{"formula": "C4H3N3", "sg": "Pc", "xc": "rVV10", "volume [Å³/atom]": 10.4, "measured": "volume = 10.74 Å³/atom (158 K, diffraction)"}